First-principles data

crystal	space group	measured	functional	cell volume per atom [Å³ per atom]
LiVF₃	R3c, no. 161	-	GGA-PBE	11
NaYF₄	P1, no. 1	-	GGA-PBE	13
Mn₂Hf₃Ta₂O₁₃	P1, no. 1	-	GGA-PBE	11
ZnMnFe₂S₄	I4̄2m, no. 121	-	r2SCAN meta-GGA	20
Cr₂VO₆	P4₂/mnm, no. 136	-	r2SCAN meta-GGA	10
P₂NCl₇	R3̄, no. 148	-	r2SCAN+D4	26
PdS₂Cl₆	C2/m, no. 12	-	r2SCAN+rVV10	26
CaMnBi₂	P4/nmm, no. 129	volume = 28.05 Å³/atom (diffraction)	r2SCAN+rVV10	28